DFT-r2SCAN predicts that ScAlCO [R-3m] has a theoretical band gap Eg of 0.15 eV.
DFT-HSE06 gives GaAcO3 [R-3c] a theoretical band gap Eg of 4.86 eV.
HSE06+D3 predicts that dihafnium sulfide [P63/mmc] has a theoretical band gap Eg of 0.00 eV.
DFT-HSE06 gives Tl2TiO3 [Pnma] a theoretical band gap Eg of 2.89 eV.
DFT-HSE06 gives SiPCl [R3m] a theoretical band gap Eg of 3.10 eV.
GW (G₀W₀@r2SCAN) predicts that K2MgCdP2 [Ibam] (start: r²SCAN) has a theoretical band gap Eg of 2.19 eV.
DFT-HSE06 gives RbIBr2 [P21/m] a theoretical band gap Eg of 2.75 eV.
DD-r2SCANH with spin-orbit coupling predicts that CsNaSe [P4/nmm] has a theoretical band gap Eg of 4.03 eV.
r2SCAN+rVV10 predicts that Nb2PdAl3 [P63/mmc] has a theoretical band gap Eg of 0.00 eV.
DFT-r2SCAN gives Ba2AlSbO6 [Fm-3m] a theoretical band gap Eg of 2.30 eV.
DFT-HSE06 gives HgSiO3 [R-3] a theoretical band gap Eg of 1.76 eV.
DFT-HSE06 gives In2TeSe2 [Cc] a theoretical band gap Eg of 1.61 eV.
Measurements on BaTeO3 (P21/m) find an optical gap of 3.8 eV (from a Tauc plot for direct transitions, at an unstated temperature, by diffuse reflectance, on a powder). G0W0 with spin-orbit coupling gives BaTeO3 [P21/m] a theoretical band gap Eg of 4.78 eV.
DFT-r2SCAN predicts that SmSbO4 [P21/c] (remark: 4f levels left out) has a theoretical band gap Eg of 3.22 eV.
DFT-HSE06 gives hydrogen iodide [Cmc21] a theoretical band gap Eg of 4.33 eV.
DFT-r2SCAN predicts that PtAlGe [F-43m] has a theoretical band gap Eg of 0.00 eV.
In experiments on Cu2ZnI4 (I-42m), the band gap is 3.1 eV (film, optical absorption). DFT-HSE06 predicts that Cu2ZnI4 [I-42m] has a theoretical band gap Eg of 3.11 eV.
DFT-HSE06 gives SnAsI [P3m1] a theoretical band gap Eg of 1.32 eV.
HSE06 with spin-orbit coupling gives GeMo2Te5 [P3m1] a theoretical band gap Eg of 0.00 eV.
r2SCAN+rVV10 gives AuGaS2 [R-3m] a theoretical band gap Eg of 0.92 eV.
DFT-HSE06 gives KLaTe2 [R-3m] a theoretical band gap Eg of 2.25 eV.
DD-r2SCANH with spin-orbit coupling gives Sr2AsCl [R-3m] a theoretical band gap Eg of 2.56 eV.
r2SCAN+rVV10 predicts that Zr2N2IBr [Ama2] has a theoretical band gap Eg of 2.07 eV.
In experiments on CaZnOS (P63mc), the band gap is 4.27 eV (powder, diffuse reflectance). DFT-HSE06 predicts that calcium zinc oxysulfide [P63mc] has a theoretical band gap Eg of 4.11 eV.
DFT-HSE06 predicts that GaHfS4Cl [Pmmn] has a theoretical band gap Eg of 1.63 eV.
In experiments on BaF2 (Fm-3m), the band gap is 10.59 eV. G0W0 with spin-orbit coupling gives cubic barium difluoride a theoretical band gap Eg of 10.49 eV.
DFT-HSE06 gives Cs2BiGaBr6 [Fm-3m] a theoretical band gap Eg of 0.89 eV.
DFT-HSE06 gives RuSiP [P21/c] a theoretical band gap Eg of 0.00 eV.
DFT-HSE06 predicts that Zn2ScGaO5 [R3m] has a theoretical band gap Eg of 3.86 eV.
DFT-HSE06 predicts that KP8 [P1] has a theoretical band gap Eg of 2.22 eV.
DFT-HSE06 predicts that lithium yttrium double tungstate [P2/c] has a theoretical band gap Eg of 5.12 eV.
DFT-HSE06 gives KCuCO3 [P21/m] a theoretical band gap Eg of 3.31 eV.